DFT results

Calculations on Mg2ZnN2 [C2/m] with optB86b-vdW yield a CBM effective mass of 0.19 mₑ.
Calculations on carborundum [P4₂/mnm] (+0.8% (001) biaxial strain) with DFT-HSE06 yield a calculated minimum direct band gap of 4.077 eV. When unstrained SiC (3C, F-43m) is measured, the smallest direct gap is 6.0 eV (298 K).
With MS2, we obtain for Ge2 Si1 [I4₁/amd] (+2% (110) biaxial strain) a volume of 22.4 Å³ per atom.
Calculations on GaPO4 [C2221] with DFT-r2SCAN yield a lattice parameter a of 6.961 Å, a length of lattice vector b of 6.989 Å, a cell parameter along the c axis of 6.886 Å, a ρ of 3.266 g/cc, an avg. NN distance rNN of 1.582 Å and a mean Ga–neighbor distance (4 nearest neighbors) of 1.822 Å. As measured, it has a = 6.988, b = 6.962, c = 6.877 Å (powder, diffraction, on the paper's own axes) and a density of 3.26 g/cm³ (orthorhombic (pseudotetragonal), metastable modification, X-ray density).